First-principles data

Ti₂PbCN₂ (No. 156) / r2SCAN meta-GGA (remark: doubtful: it includes the strain energy of another functional's geometry) / energy of formation: -0.72 eV per atom
TiSiN2O (Cc) / DFT-LDA / energy of formation: -1.99 eV per atom
HfZr2TiSi4 (Pmm2) / DFT (PBE) (remark: doubtful: it includes the strain energy of another functional's geometry) / energy of formation: -0.52 eV per atom
HfSn₂PtSe₈ (No. 12) / WC (remark: doubtful: it includes the strain energy of another functional's geometry) / energy of formation: -0.55 eV per atom
YLuSbBi (R3m) / DFT (PBE) / energy of formation: -0.96 eV per atom
Au₃In₂Sn (No. 12) / DFT (PBE) / energy of formation: -0.09 eV per atom
PbCaHf2O6 (I-42m) / r2SCAN+rVV10 (remark: doubtful: it includes the strain energy of another functional's geometry) / energy of formation: -3.32 eV per atom
CsNaGeAs₂ (No. 46) / DFT (PBE) / energy of formation: -0.33 eV per atom
Ti₅Nb₂N₇ (No. 12), C2/m configuration, 48% heteroatomic pairs / PET-OMat-S (machine-learned potential) / energy of formation: -1.54 eV per atom
Ti₂W₃Cu (No. 5) / DFT-LDA / energy of formation: 0.21 eV per atom
Gd2Ti2O7 (Fd-3m) / PBE+U / energy of formation: -3.72 eV per atom [observed: formation enthalpy -3823 kJ/mol (high-temperature oxide melt solution calorimetry)]
NiMo₂ (No. 164) / SevenNet-0 (machine-learned potential) / energy of formation: 0.01 eV per atom
TaBaSe2 (P-6m2) / PET-OMAD-S (machine-learned potential) / energy of formation: -0.69 eV per atom
CdMnSe₂ (No. 122) / SevenNet-0 (machine-learned potential) / energy of formation: -0.53 eV per atom
GdMn2Ge2 (I4/mmm) / DFT (PBE) / energy of formation: -0.48 eV per atom
CuScSi2O6 (C2/c) / MACE-MPA-0 (machine-learned potential) / energy of formation: -2.70 eV per atom